DFT results

| crystal | space group | case | theory | remark | volume [Å³ per atom] | experiment |
|---|---|---|---|---|---|---|
| Si$_3$As$_4$ | Fd-3m | - | hybrid DFT (HSE06) | - | 19.6 | - |
| Ga$_4$InAs$_5$ | R3m | - | hybrid DFT (HSE06) | - | 24.0 | - |
| Y$_2$BaS$_3$ | P-3m1 | - | DFT (r2SCAN) | - | 24.2 | - |
| LiNbO3-type PbZnO$_3$ | - | - | DFT (LDA) | - | 11.9 | - |
| TiSrO$_3$ | R-3 | +3% isotropic strain within the (10-10) plane | PET-OMAD-S+D3(BJ) (machine-learned potential) | - | 13.1 | unstrained TiSrO3 (Pm-3m): volume 11.91 Å³/atom (diffraction) |
| B-V$_2$O$_5$ | C2/c | +4.5% isotropic strain within the (010) plane | r²SCAN+D3(BJ)-ATM | - | 10.7 | unstrained V2O5 (Pmmn): volume 12.65 Å³/atom (diffraction) |
| In2Ga2AlAs5 | Imm2 | - | r²SCAN+D3(BJ) | - | 24.6 | - |
| GeC | P-6m2 | -1% isotropic strain within the (0001) plane | DFT (r2SCAN) | - | 11.9 | - |
| SnZrTi$_2$S$_8$ | Cm | - | r²SCAN+D3(BJ) | - | 21.3 | - |
| AlMo$_5$ | Cmmm | - | r²SCAN+SOC | - | 15.4 | - |
| Cu2Sb-type AlMnGe | P4/nmm | -1% isotropic strain within the (110) plane | MACE-MPA-0 (machine-learned potential) | - | 14.6 | unstrained AlMnGe (P4/nmm): volume 15.15 Å³/atom (diffraction) |
| Al$_4$InPAs$_4$ | Imm2 | - | AM05 | - | 23.4 | - |
| GaScY$_2$N$_4$ | Pmmm | - | DFT (LDA) | - | 12.4 | - |
| ZnTi$_3$ | I4/mmm | - | hybrid DFT (HSE06) | - | 16.2 | - |
| Mg$_5$SSe$_4$ | Immm | under an applied pressure of 4 GPa | PET-OMAD-S (machine-learned potential) | - | 18.6 | - |
| Zr$_3$Cd$_2$O$_8$ | C2/m | uniaxial strain ∥ [001]: -2.4% | DFT-PBEsol | - | 13.9 | - |
| PtPdBr$_6$ | R-3 | - | PET-MAD-S 1.6 (machine-learned potential) | - | 25.5 | - |
| InCu$_2$Pt | P4/mmm | - | DFT (r2SCAN) | - | 14.6 | - |
| Co$_4$RhHf | F-43m | - | DFT (r2SCAN) | - | 12.7 | - |
| EuMn2P2 | P-3m1 | - | hybrid DFT (HSE06) | doubtful | 22.2 | - |
| W$_2$Ta$_3$N$_5$ | P-6m2 | - | DFT (r2SCAN) | - | 10.5 | - |
| MnFe2 | Cmcm | -1.2% biaxial strain in the (100) plane | MEAM (force field) | - | 11.8 | - |
| C54-TiSi$_2$ | - | - | DFT (r2SCAN) | - | 14.0 | volume 14.14 Å³/atom (diffraction) |
| Fe$_2$RuOsP$_8$ | C2/m | uniaxial strain ∥ [001]: +1% | DFT-PBEsol | - | 13.5 | - |